LDA predicts that rhombohedral FeMn₂Te₃ in R32 has a net magnetic moment μ of 1.6 μB/atom. PBEsol gives cubic La₂MgS₄ in Fd3̄m (at 3 GPa) an atomic volume of 26 Å³/atom. PET-MAD-S 1.6 (machine-learned potential) predicts that RuPdZn2 in Pmm2 has a lowest optical phonon frequency at Γ (imaginary shown as negative) of 72.05 cm^-1. PBEsol predicts that orthorhombic Cu₃GeTe in Pmmm has a density of states within about 0.2 eV of the Fermi energy of 0.568 states/eV per atom. r2SCAN predicts that ZnSn2GeO4 in Cm has a calculated Eg^dir of 1.417 eV. PBE+D3(BJ) predicts that cubic germanium(IV) oxide in Fm3̄m has a ΔE relative to the rutile structure of 653.9 meV/atom. PET-OMat-S (machine-learned potential) gives 4H-elemental silicon an elastic constant C44 of 57.95 GPa, a Poisson's ratio (Hill) of 0.213, a Vickers hardness (empirical model) of 9.660 GPa, a vL (polycrystal) of 8.762 km/s, a polycrystalline transverse sound velocity of 5.293 km/s and an elastic-constant Debye temperature TD of 637.3 K. In experiments on Si (Fd-3m), the microindentation hardness is 1100 kgf/mm² (293 K, as cast), the longitudinal speed of sound is 9 km/s (anisotropic), the transverse speed of sound is 5.34 km/s and the Debye temperature is 640 K (bulk value). In experiments on Si (diamond, Fd-3m), the Poisson's ratio is 0.22 (single crystal). PET-OMAD-S (machine-learned potential) gives RbN2 in I4/mmm (on the lattice of CsN2) (remark: without LO-TO splitting) a top zone-centre optical mode of 1896 cm^-1. PET-OMat-S (machine-learned potential) predicts that orthorhombic AlB₂As₃ in Cmc2₁ (at 16 GPa) has an atomic volume of 15 Å³/atom. rev-vdW-DF2 predicts that trigonal ScGe₂SbTe₅ in P3m1 has an atomic volume of 29 Å³/atom. PBE+D3(BJ) predicts that hexagonal AlBAs₂ in P6̄m2 has an atomic volume of 22 Å³/atom. PBE gives rhombohedral Ga₂InScO₆ in R3 (+1.6% biaxial strain in the (0001) plane) (remark: without LO-TO splitting) a top zone-centre optical mode of 598 cm^-1. PBEsol predicts that Li2MgPb in Fm-3m has an atomic volume of 19 Å³/atom. Experiment gives it a volume of 19.49 Å³/atom (diffraction). r2SCAN+SOC gives GaBi in P63/mmc (remark: doubtful: it relaxed to a cell whose proportions differ from the given one's by over 8%) an atomic volume of 27 Å³/atom. PBEsol+D3(BJ) predicts that trigonal AlBN₂ in P3m1 (at 4 GPa) has a hole conductivity effective mass (directional harmonic mean) of 0.829 m_e. PBEsol gives monoclinic CSi₃O₈ in C2/m (remark: without LO-TO splitting) a top zone-centre optical mode of 982 cm^-1. PET-MAD-S 1.6 (machine-learned potential) gives orthorhombic MoVSi₂ in Pmmm (remark: without LO-TO splitting) a top zone-centre optical mode of 412 cm^-1. PBE gives AuCuAs in P4/nmm a density of states within about 0.2 eV of the Fermi energy of 0.359 states/eV per atom. r2SCAN gives rock-salt PbSe in Fm-3m (at 1 GPa) a m.p. of 1443 K. As measured, PbSe (rocksalt, Fm-3m) at ambient pressure has a melting point of 1062 °C, or 1335 K. PBEsol predicts that monoclinic AlGaIn₂O₆ in Cm (+1.5% biaxial strain in the (001) plane) has a largest In–ligand distance in the first coordination shell of 2.291 Å and an ε⊥ (normal to the (001) plane) of -1.290 %. SevenNet-l3i5 (machine-learned potential) gives tetragonal IrRuGeSi in P4mm (+1% biaxial strain in the (001) plane) an elastic strain energy of 2.061 meV/atom and a half-trace of the in-plane stress tensor (compression negative) of 2.356 GPa. PBE gives rhombohedral lutetium orthoaluminate in R3m an atomic volume of 12 Å³/atom. PET-OMat-S (machine-learned potential) predicts that monoclinic Ir₃PtGe₄ in Pm has a bulk modulus B0 of 164 GPa. PBE gives orthorhombic titanium orthosilicate in Fmmm (remark: doubtful) a me* of 1.36 m_e. PET-MAD-S 1.6 (machine-learned potential) predicts that cubic CdLi₆Cl₈ in Fm3̄m has a lowest optical phonon frequency at Γ (imaginary shown as negative) of 83.10 cm^-1. LAK gives cubic bismuth scandium oxide in Pm3̄m (remark: doubtful: it includes the strain energy of another functional's geometry) an energy per atom referenced to the R3c structure of 341.3 meV/atom. r2SCAN predicts that hexagonal Pd₆GeSi₂ in P6̄2m (+3% biaxial strain in the (0001) plane) has an ε⊥ (normal to the (0001) plane) of -5.307 %. PBE predicts that luzonite AlGa3As4 in P-43m has a theoretical density of 4.693 g/cm³, a mean NN distance of 2.484 Å, a lattice parameter along the a axis of 5.745 Å and an As-site bond length averaged over the 4 nearest neighbours of 2.488 Å. LDA predicts that hexagonal GaTi₆BSb in P6̄ (+0.5% uniaxial strain along [0001]) has a density of states within about 0.2 eV of the Fermi energy of 0.702 states/eV per atom. PBE predicts that ScBi in Fm-3m (on the lattice of ScSb) has a mean NN distance of 2.945 Å and a Bi-site bond length averaged over the 6 nearest neighbours of 2.945 Å. PBE gives a sheet of SbBiSeTe2 (remark: doubtful) a conduction band minimum below the vacuum level of 4.5 eV. LAK gives monoclinic VNb₂N₃ in C2/m (+3% biaxial strain in the (001) plane) a density of states within about 0.4 eV of the Fermi energy of 0.257 states/eV per atom.